Computed values

When CdTe (zincblende, F-43m) is measured, the density is 5.854 g/cm³. DFT (PBEsol) gives cinnabar CdTe [P3121] an a-axis length of 4.523 Å, a c of 10.26 Å, a volumetric mass density of 6.576 g cm⁻³, a nearest-neighbor distance averaged over all atoms of 2.833 Å, a shortest Cd–neighbor distance in the first coordination shell of 2.833 Å and a maximum first-shell bond length around cadmium of 2.838 Å.

DFT (r2SCAN) predicts that MgInAlO4 [R3m] has an a-axis length of 3.280 Å, a c of 25.11 Å, a volumetric mass density of 4.900 g cm⁻³ and a nearest-neighbor distance averaged over all atoms of 1.939 Å.

As measured, unstrained CuAlSe2 (chalcopyrite, I-42d) has a density of 4.7 g/cm³. hybrid DFT (HSE06) gives CuAlSe2 [P42/m] (+0.75% biaxial strain in the (001) plane) an a-axis length of 6.148 Å, a c of 6.176 Å, a volumetric mass density of 3.534 g cm⁻³, a nearest-neighbor distance averaged over all atoms of 2.323 Å, a shortest Se–neighbor distance in the first coordination shell of 2.292 Å and a maximum first-shell bond length around selenium of 2.416 Å.

DFT (r2SCAN) gives rhombohedral CoRuVSi3 [R3m] (3 GPa) an a-axis length of 3.806 Å, a c of 19.73 Å, a volumetric mass density of 5.941 g cm⁻³, a nearest-neighbor distance averaged over all atoms of 2.312 Å, a shortest Si–neighbor distance in the first coordination shell of 2.237 Å and a maximum first-shell bond length around silicon of 2.728 Å.

DFT (r2SCAN) predicts that orthorhombic TaNb3AsBi3 [Pmm2] (under uniaxial strain of -1.2% in the [010] direction) has an a-axis length of 3.708 Å, a b-axis lattice constant of 3.679 Å, a c of 12.68 Å, a volumetric mass density of 11.15 g cm⁻³, a nearest-neighbor distance averaged over all atoms of 2.778 Å and a shortest Ta–neighbor distance in the first coordination shell of 2.844 Å.

DFT (r2SCAN) predicts that tetragonal GaAu3Mg4 [P4/mmm] (remark: doubtful: the k-mesh, or the interpolation on it, may be too coarse) has an a-axis length of 3.279 Å and a c of 13.23 Å.

In experiments on NiTiGe (Pnma), a = 6.244, b = 3.747, c = 7.147 Å (powder, experimental cell quoted from ICSD 53862, on the paper's own axes) and the density is 7.11 g/cm³ (NiTiSi type, 293 K, X-ray density, X-ray diffraction). DFT (r2SCAN) gives orthorhombic NiTiGe [Pnma] an a-axis length of 6.233 Å, a b-axis lattice constant of 3.724 Å, a c of 7.097 Å, a volumetric mass density of 7.225 g cm⁻³ and a nearest-neighbor distance averaged over all atoms of 2.437 Å.

DFT (r2SCAN) gives tetragonal AlZr2Mg2 [I4/mmm] an a-axis length of 3.039 Å, a c of 22.90 Å, a volumetric mass density of 4.054 g cm⁻³ and a nearest-neighbor distance averaged over all atoms of 2.981 Å.

DFT (r2SCAN) gives tetragonal Si3Ge2Sn [I-4m2] (under uniaxial strain of +2.4% in the [001] direction) an a-axis length of 3.994 Å, a c of 17.56 Å, a volumetric mass density of 4.129 g cm⁻³, a nearest-neighbor distance averaged over all atoms of 2.446 Å, a shortest Sn–neighbor distance in the first coordination shell of 2.603 Å and a maximum first-shell bond length around tin of 2.603 Å.

r²SCAN+rVV10 gives rhombohedral Ge2BiNbO6 [R3] an a-axis length of 5.396 Å, a volumetric mass density of 5.713 g cm⁻³ and a nearest-neighbor distance averaged over all atoms of 1.994 Å.

rVV10 gives SnIn2S2Te2 [R3m] an a-axis length of 4.148 Å, a c of 39.59 Å, a volumetric mass density of 5.637 g cm⁻³ and a nearest-neighbor distance averaged over all atoms of 2.857 Å.

DFT (r2SCAN) predicts that trigonal GeSiC [P3m1] (6 GPa) has an a-axis length of 3.286 Å, a c of 8.607 Å, a volumetric mass density of 4.651 g cm⁻³, a nearest-neighbor distance averaged over all atoms of 1.941 Å, a shortest Si–neighbor distance in the first coordination shell of 1.879 Å and a maximum first-shell bond length around silicon of 1.974 Å.